LaH2Cl [R-3m] / rev-vdW-DF2 / C13 10.15 GPa / C33 33.75 GPa / C44 9.17 GPa / νH 0.251
Co8Al [I4/mmm] / r²SCAN / calculated band gap Eg 0.00 eV
Be2Hg2ZnTe5 [I-4m2] / r²SCAN / average volume per atom 28.6 A^3/atom
Li3AcSb2 [P-3m1] / HSE06 / ΔEf -1.01 eV per atom
Co9Cu5 [Amm2], ε_biax = +2.4% in the (001) plane / PBEsol / average volume per atom 11.0 A^3/atom
MnCo2Al [Fm-3m] / PET-OMat-S (machine-learned potential) / average volume per atom 11.5 A^3/atom
Y4FeZn3 [P4/mmm] / PET-OMat-S (machine-learned potential) / bulk elastic modulus 49 GPa
Sr2PbSb2 [Cmc21] / v2-sregTM / harmonic mean of the directional hole effective masses 0.317 mₑ
VPd3 [P63/mmc] / rVV10 / electronic DOS in a window of about ±0.2 eV centered on the Fermi energy 0.819 states/eV per atom / spin polarization around the Fermi energy 61.63 % / G_Hill 62.20 GPa / Hill-averaged Young's modulus 167.2 GPa / C11 282.8 GPa / C12 131.4 GPa; vs observed: VPd3 (I4/mmm): shear modulus 75.5 GPa (ultrasonic sound velocities at 10 MHz)
PbCdTe2 [Amm2] / r2SCAN+rVV10 / lattice parameter a 4.522 Å / lattice parameter b 4.352 Å / unit-cell edge length c 13.07 Å / mass per unit volume 7.420 g/cc / mean NN distance 2.964 Å
Ta2W3Mo2 [R-3m], -1% biaxial strain in the (0001) plane / HSE06 / calculated band gap Eg 0.00 eV
Sr4In3Al [Pmm2] / PBEsol / calculated band gap Eg 0.00 eV